DFT results

With HSE06@PBE, we obtain for NaAgCl2 (P3m1) a calculated bandgap of 3.5 eV.

With PBE+D2, we obtain for trigonal BAl2N3 (P3m1, #156) (at a pressure of 3 GPa) a calculated smallest valence-to-conduction band gap at the same k-point of 4.077 eV.

Calculations on AuCuSn2 (P-3m1) (+2% biaxial strain in the (0001) plane) with MACE-MPA-0 (machine-learned potential) yield a V/N of 22 Å^3/atom.

Calculations on monoclinic lithium metathiogermanate (Li2GeS3) (Cc, #9) with PBEsol yield a V/N of 20 Å^3/atom.

Calculations on orthorhombic MgAg2 (Immm, #71) (uniaxial [001] strain of -2.25%) with r2SCAN (remark: without LO-TO splitting) yield a highest Γ-point phonon frequency of 227 cm^-1.

Calculations on tetragonal AlIn (P4/mmm, #123) with PET-OMat-S (machine-learned potential) (remark: doubtful: it relaxed to a cell whose proportions differ from the given one's by over 8%) yield a G_Hill of 4.80 GPa, a Hill Young's modulus EH of 13.94 GPa, an elastic constant C11 of 61.34 GPa, an elastic constant C12 of 48.09 GPa, an elastic constant C13 of 39.51 GPa and an elastic constant C33 of 56.01 GPa.

Calculations on hcp Cu (P63/mmc) with r2SCAN yield a mean Fermi velocity ⟨vF⟩ of 10.71 10⁵ m/s.

As measured, unstrained HfN (Fm-3m) has a volume of 11.53 Å³/atom (diffraction). Calculations on B1 hafnium(III) nitride (ε_biax = +2.4% in the (001) plane) with PET-OMat-S (machine-learned potential) yield a V/N of 12 Å^3/atom.

Calculations on trigonal MgZn2O3 (P3m1, #156) (ε_biax = +1.5% in the (0001) plane, all other strains zero) with rigid-ion Morse (force field) yield an E(ε) − E(0) of 5.174 meV/atom and a direction-averaged in-plane stress σip (positive for tension) of 4.518 GPa.

Calculations on trigonal YAlP2 (P3m1, #156) with PET-OMat-S (machine-learned potential) yield a V/N of 26 Å^3/atom.

Calculations on TiTaAl2 (Pmmm) with PET-OMat-S (machine-learned potential) (remark: without LO-TO splitting) yield a highest Γ-point phonon frequency of 310 cm^-1.

Calculations on monoclinic Ba3CoIrO6 (C2/c, #15) with PBE+U yield a maximum atom-resolved spin moment of 2.650 μB.

With TPSS, we obtain for orthorhombic TiTaNbCo9 (Amm2, #38) (remark: doubtful: it includes the strain energy of another functional's geometry) a heat of formation of -0.2 eV atom⁻¹.

Calculations on trigonal TaNbC2 (P3m1, #156) (cell parameters taken from TaNbN2) with revPBE yield a DOS near EF (about ±0.2 eV) of 0.697 states/eV per atom.

Experiment gives CdTe (P63mc) a density of 5.9 g/cm³ (wurtzite, 300 K) and a = 4.57, c = 7.47 Å (wurtzite, 298 K). Calculations on wurtzite cadmium(II) telluride (P63mc, #186) with PBE yield a volumetric mass density of 5.492 g/cc, a mean nearest-neighbour (NN) spacing of 2.866 Å, an a of 4.675 Å, a c-axis lattice parameter of 7.666 Å and an average nearest-neighbor distance at the 4-coordinate Te site of 2.867 Å.

When PbFCl (P4/nmm) is measured, the melting point is 874 K (PbFCl type). Calculations on matlockite (PbFCl) (P4/nmm) with r2SCAN yield a melting point of 795.5 K.

With PBE, we obtain for rhombohedral Zn2SnSiO6 (R3, #146) (ε_biax = +2.4% in the (0001) plane) a calculated smallest valence-to-conduction band gap at the same k-point of 2.178 eV.

Calculations on MgSnO2I2 (Pmm2) with PBE+D3(BJ) yield a V/N of 22 Å^3/atom.

In experiments on Lu2O3 (I213), the volume is 14.02 Å³/atom (diffraction). With PBE, we obtain for rhombohedral lutetium sesquioxide (Lu2O3) (R-3c, #167) a V/N of 14 Å^3/atom.

Calculations on an atomically thin sheet of Sc2Se2Te (biaxially strained in plane by +1.5%) with PBE (remark: doubtful) yield an E_vac − E_CBM of 4.9 eV.

Calculations on tetragonal Al2Cu (I4/mmm, #139) (at a pressure of 12 GPa) with SevenNet-l3i5 (machine-learned potential) (remark: doubtful: it relaxed to a cell whose proportions differ from the given one's by over 8%; without LO-TO splitting) yield a highest Γ-point phonon frequency of 388 cm^-1.

With PBEsol, we obtain for trigonal CrNbMo2C2 (P3m1, #156) (cell parameters taken from TaNbMo2C2) a ρλ along the c-axis of 15.64 10⁻¹⁶ Ω m².

Calculations on Ge3Si (C2/m) with MACE-MPA-0 (machine-learned potential) yield a V/N of 22 Å^3/atom.

When unstrained Mg3Al2N4 (hexagonal) is measured, the density is 3.05 g/cm³. With PBE, we obtain for monoclinic Mg3Al2N4 (C2/c, #15) (uniaxial [001] strain of -1.5%) an a of 10.02 Å, a cell parameter along the b axis of 7.319 Å, a c-axis lattice parameter of 5.409 Å, a volumetric mass density of 3.062 g/cc, a mean nearest-neighbour (NN) spacing of 1.984 Å and a minimum first-shell coordination distance d_min of Al of 1.869 Å.